Calculated properties

KGaSiO4 in P63 was studied in PBEsol, where its calculated band-gap energy equals 3.96 eV.
Within PBEsol0, ordered Cd0.25Hg0.75Se in P-43m, cubic (-1.5% biaxial strain in the (001) plane, other dimensions held) is found to have a calculated band-gap energy of 0.00 eV.
Within LDA, PbSnSTe in Pmm2 is found to have a calculated band-gap energy of 0.00 eV.
Within PBEsol, YSc2AlN4 in Cccm, orthorhombic is found to have a calculated band-gap energy of 0.37 eV.
Within HSEsol, layered hexagonal ScN is found to have a calculated band-gap energy of 1.40 eV. Measurements on ScN (rock salt, Fm-3m) find a band gap of 1.2 eV (ARPES).
Ag2PbO2 in C2/c, monoclinic (-3% uniaxial strain along [100], other dimensions held) was studied in HSE06@PBE, where its calculated band-gap energy equals 2.29 eV.
Within PBE, alpha-NaOH in Cmcm (at 3 GPa) is found to have a calculated band-gap energy of 3.23 eV.
A two-dimensional structure of BiGe2SbS5 (+2.25% biaxial strain in its plane) was studied in PW91, where its calculated band-gap energy equals 0.49 eV.
Within PBE, Ga2AlInAsBi3 in Cm, monoclinic (+2% uniaxial strain along [010], other dimensions held) is found to have a calculated band-gap energy of 0.00 eV.
Within PBE, Si4C3Ge in Cm (-1.5% uniaxial strain along [100]) is found to have a calculated band-gap energy of 0.00 eV.
Within PBE, MgZnSe2 in P63mc is found to have a calculated band-gap energy of 1.80 eV.
YScIn2Al2N6 in P3m1, trigonal (+1% uniaxial strain along [0001]) was studied in HSE06, where its calculated band-gap energy equals 2.52 eV.
corundum (Al2O3) was studied in r2SCAN, where its calculated band-gap energy equals 6.87 eV. Measurements on it find a band gap of 8.8 eV (α, 300 K).
Within PBE+SOC, TiAsCl in P3m1, trigonal (+1% biaxial strain in the (0001) plane) is found to have a calculated band-gap energy of 0.59 eV.
Within GW (G0W0@PBE), AlN in P6_3/mmc, hexagonal is found to have a calculated band-gap energy of 6.22 eV. As measured, AlN (2H, P63mc) has a band gap of 6.2 eV (300 K).
Within HSE06@PBE, BaSrZr2O6 in Pmm2 is found to have a calculated band-gap energy of 5.14 eV.
ordered Si0.125Ge0.875 in Pmm2, orthorhombic (+2% biaxial strain in the (100) plane) was studied in r2SCAN (remark: doubtful: the gap is so narrow that the bands may be crossed or inverted), where its calculated band-gap energy equals 0.11 eV.
2H-ScCuO2 (at 3 GPa) was studied in PBEsol, where its calculated band-gap energy equals 2.40 eV. Experiment gives ScCuO2 (phase not stated) at ambient pressure an optical gap of 3.3 eV.
Within PBE0, Tl4Ga4S3Se5 in P3m1, trigonal is found to have a calculated band-gap energy of 1.27 eV.
Ni2AgInSb in P3m1, trigonal was studied in PBEsol, where its calculated band-gap energy equals 0.00 eV.
β-GaN was studied in HSE06, where its calculated band-gap energy equals 2.86 eV. In experiments on it, the band gap is 3.23 eV (cubic, 300 K).
Within HSE06@PBE, WSSe in P-3m1 (+1% biaxial strain in the (0001) plane) is found to have a calculated band-gap energy of 0.67 eV. As measured, WSSe (P3m1) has an optical gap of 1.9 eV (film, 1 layer, 0 K, photoluminescence).
SrIn2 in P6/mmm, hexagonal was studied in r2SCAN, where its calculated band-gap energy equals 0.00 eV.
LuYO3 in P3m1, trigonal was studied in r2SCAN, where its calculated band-gap energy equals 4.77 eV.